Computed values

2H-barium manganite (space group P6₃/mmc, no. 194)
functional: r2SCAN+U
atomic volume: 14 Å^3/atom
measured: volume = 13.54 Å³/atom (diffraction)

NbLaO₃ (space group Pnma, no. 62)
functional: r²SCAN
density: 6.89 g/cm³
E_coh per atom: 6.84 eV per atom

ThRa₂O₄ (space group Pbam, no. 55)
functional: HSE
theoretical energy gap: 4.2 eV

yttrium hafnate pyrochlore
functional: r²SCAN
enthalpy of formation: -3.8 eV per atom

TaGa₂O₃ (space group P2₁/c, no. 14)
functional: r²SCAN
magnetic moment: 0.0 Bohr magnetons per atom

MnAl2BO6 (space group Pnma)
functional: HSE
atomic volume: 9 Å^3/atom

Lu2HgSiO6 (space group P-1)
functional: r2SCAN+rVV10
enthalpy of formation: -3.0 eV per atom

ZnU2O6 (space group P321)
functional: r²SCAN
enthalpy of formation: -3.1 eV per atom

Mg₃Ba₂O₅ (space group P4/nmm, no. 129)
functional: r²SCAN
theoretical smallest direct band-gap energy Eg,dir: 3.42 eV

TaScN₂ (space group P6₃/mmc, no. 194)
functional: r²SCAN
density: 9.83 g/cm³
energy relative to the most stable decomposition products: -77 meV atom⁻¹
E_coh per atom: 7.26 eV per atom
density of states at the Fermi energy: 0.01 per eV per atom

Th₂NdSb₃Te (space group Cc, no. 9)
functional: HSE
remark: 4f levels left out
theoretical smallest direct band-gap energy Eg,dir: 0.52 eV

VPd5Te2 (space group I4/mmm)
functional: GGA-PBEsol
density: 9.60 g/cm³
energy relative to the most stable decomposition products: 38 meV atom⁻¹
density of states at the Fermi energy: 0.56 per eV per atom

BiRuTaO7 (space group Imma)
functional: r2SCAN+rVV10
atomic volume: 14 Å^3/atom

Zn₃BN₃ (space group P6₃/m, no. 176)
functional: PET-MAD, harmonic, on a structure that the potential relaxed and DFT didn't
MLIP-predicted lowest ω_opt(Γ) (< 0 if imaginary): 51 1/cm
highest Γ-point phonon frequency without LO-TO splitting (machine-learning potential): 1158 1/cm
minimum phonon frequency over cell-doubling q-points with a machine-learned interatomic potential (negative values denote imaginary frequencies): 31 1/cm
imaginary soft-mode frequency from an ML potential (most negative value, 0 if none): 0 1/cm
highest phonon wavenumber calculated with a machine-learning force field: 1171 1/cm
average phonon frequency from a machine-learning interatomic potential: 450 1/cm

OsCu2Zn3 (space group Cmmm), (110) surface
functional: r²SCAN
work function φ: 4.4 eV

MoOCl3 (space group P-421m), double counting: following, bands: pbesol, kelvin: 600
functional: PBEsol+DMFT at 600 K
proportion of states on the magnetic ions at that gap's poorer edge: 64 %

MnSO₅H (space group C2/c, no. 15)
functional: r2SCAN+U
enthalpy of formation: -1.6 eV per atom

CrTe (space group P42/mmc)
functional: r²SCAN
density: 4.93 g/cm³
energy relative to the most stable decomposition products: 206 meV atom⁻¹
E_coh per atom: 3.08 eV per atom

Ge3N4 (space group I-43d)
functional: r²SCAN
atomic volume: 11 Å^3/atom

silicon diselenide (space group Ibam, no. 72)
functional: r²SCAN
atomic volume: 31 Å^3/atom
measured: volume = 28.28 Å³/atom (diffraction)

MgCN2 (space group Cmcm)
functional: r2SCAN+rVV10, harmonic
min. optical phonon freq. at Γ (DFT-r2SCAN, neg. if imag.): 9 1/cm
highest zone-centre mode frequency from r²SCAN, neglecting LO–TO splitting: 2252 1/cm
DFT (r2SCAN) frequency of the lowest-lying period-doubling lattice mode (imaginary taken as negative): 6 1/cm
softest unstable phonon frequency calculated with the r2SCAN functional (negative, or 0 if there is none): 0 1/cm
maximum phonon energy ħω_max (r²SCAN): 2284 1/cm
average phonon frequency (r2SCAN): 598 1/cm

NiSbAs (space group Pbca)
functional: r²SCAN
G: 62 GPa
Young modulus: 156 GPa

Cu₄Y₃ (space group Immm, no. 71)
functional: r²SCAN
compression modulus: 74 GPa

GaFe₃O₄F₄ (space group P1, no. 1)
functional: r2SCAN+U
atomic volume: 11 Å^3/atom